DFT results

At the r²SCAN level, tetragonal FeLaSi₃(100) (space group I4mm, No. 107) (4.1 Å slab) shows a surface energy γ of 1.10 J/m².
According to PET-OMAD-S (machine-learned potential), Pd2PtB2 (space group C2) has a bulk elastic modulus of 213 GPa.
According to r2SCAN+rVV10, orthorhombic Cd₂SSe(010) (space group Pmmn, No. 59) (11.0 Å slab) has an ionization potential (IP) of 5.30 eV.
According to SOGGA, tetragonal Al₃CuRu₂(101) (space group P4/mmm, No. 123) (11.4 Å slab) (remark: doubtful: it includes the strain energy of another functional's geometry) has a surface energy γ of 2.87 J/m².
At the r²SCAN level, Vac_Mg (q = 0) in a sheet of I₆Mg₂Mn (supercell of 36 atoms) shows a total magnetic moment per cell of 18 μB and a largest atomic spin magnetic moment of 4.617 μB.
According to r2SCAN+SOC, cubic AgMgSn(110) (space group F4̄3m, No. 216) (13.7 Å slab) (remark: doubtful: it includes the strain energy of another functional's geometry) has a surface energy γ of 0.85 J/m².
At the r²SCAN level, hexagonal KSbZn(112̄0) (space group P6̄m2, No. 187) (4.5 Å slab) shows a calculated direct band gap of 1.306 eV.
At the r²SCAN level, Na_Si in hexagonal O₂Si (space group P6₃22, No. 182) (1/12 substitution) (remark: doubtful: the cell's symmetry or starting geometry may have kept it from a lower structure) shows a substitution energy E_sub of 11.74 eV.
According to r²SCAN, Si_Ge (q = 0) (site 3 of 3) in orthorhombic Ge₃Si₁₃ (space group Pmm2, No. 25) (germanium-rich, 32 atoms/cell) (remark: doubtful: it includes the strain energy of another functional's geometry) has a formation energy E_f of -0.05 eV.
At the GGA-PBEsol level, a (110) film of PtPdCu2 (about 8 Å thick, with Au for the outermost Cu) shows a work function Φ of 5.50 eV.
According to PBEsol+D3(BJ), TeO2 (space group Fdd2) has a calculated direct band gap of 3.740 eV. In the lab, TeO2 (alpha-TeO2 (paratellurite), P41212) shows a smallest direct gap of 3.79 eV (powder, diffuse reflectance spectroscopy).
At the GGA-PBEsol level, rhombohedral AuCoO₂(101̄0) (space group R3̄m, No. 166) (8.3 Å slab) (remark: doubtful) shows a surface energy γ of 1.82 J/m².